Calculated properties

formula  space group  theory  remark  volume [Å³/atom]  measured
hP12-WB2  P63/mmc  RPBE  -  9  volume = 8.91 Å³/atom (diffraction)
monoclinic Li2In2SiSe6  Cc  AM05  -  26  volume = 25.07 Å³/atom (296 K, diffraction)
orthorhombic LiClO4  Pnma  MS2  -  12  volume = 12.05 Å³/atom (diffraction)
cubic Be3Mn4Si3O12S  P-43n  r²SCAN  -  12  volume = 12.14 Å³/atom (diffraction)
δ3-MoN  -  MS2  -  10  volume = 10.01 Å³/atom (diffraction)
tetragonal Na2ZnGe2Se6  I4/mcm  LAK  -  28  volume = 25.62 Å³/atom (293 K, diffraction)
NaCl-type CaSe  -  PET-OMat (a learned potential that was trained on PBE), at its own relaxed structure and not DFT's  -  27  -
monoclinic Li2In2GeSe6  Cc  BEEF-vdW  -  28  volume = 25.68 Å³/atom (296 K, diffraction)
double perovskite Ba2MgWO6  -  LAK  -  14  volume = 13.32 Å³/atom (diffraction)
eta-AuSn4  Ccce  PET-OMat (a learned potential that was trained on PBE), at its own relaxed structure and not DFT's  -  26  AuSn4 (Aea2): volume = 24.84 Å³/atom (diffraction)
cubic Gd3Ga5O12  Ia-3d  optB86b-vdW  -  12  volume = 11.87 Å³/atom (diffraction)
rutile NiF2  P42/mnm  HSE06+D3  D3 may have made this false  11  volume = 11.12 Å³/atom (diffraction)
tetragonal Zr2Co  I4/mcm  PBEsol  -  18  volume = 18.62 Å³/atom (diffraction)
NbPt3  P21/m  PET-OMATPES (a learned potential that was trained on r2SCAN), at its own relaxed structure and not DFT's  -  16  volume = 15.35 Å³/atom (diffraction)
D022 VAl3  I4/mmm  BEEF-vdW  -  15  -
half-Heusler LiCdP  F-43m  r2SCAN+rVV10  -  19  -